Simulation summary

crystal & symmetry & case & method & remark & result & experiment \\
\hline
C4 Pb5 Si3 & #6 & - & PBE+rVV10L & - & density of electronic states g(E) within roughly 0.4 eV on either side of the Fermi level 0.293 states/eV per atom & - \\
vanadium molybdenum nitride (VMo$_{2}$N$_{3}$) & #164 & - & r2SCAN & doubtful: it includes the strain energy of another functional's geometry & E$_{f}$ -0.76 eV/atom & - \\
Be3 S3 Se1 Zn1 & #160 & - & r2SCANh & - & calculated band gap 2.45 eV & - \\
intermetallic Zr$_{6}$Fe$_{8}$Cu$_{15}$ & #225 & - & PBE & - & E$_{f}$ -0.01 eV/atom & - \\
intermetallic Pt$_{3}$Co$_{2}$Al$_{5}$ & #12 & - & PBE & - & volume per atom 13.6 A^3/atom & - \\
SnGeO4 & Pmn21 & -2.4% biaxial strain in the (001) plane, other dimensions held & PBE & - & calculated band gap 1.27 eV & - \\
NbO$_{2}$ (niobium dioxide) & #141 & - & vdW-DF2 & - & volume per atom 12.8 A^3/atom & NbO2 (I41/a): volume 11.69 Å³/atom (diffraction) \\
cubic strontium zirconate & - & at 3 GPa & revPBE & - & calculated smallest valence-to-conduction band gap at the same k-point 3.700 eV & - \\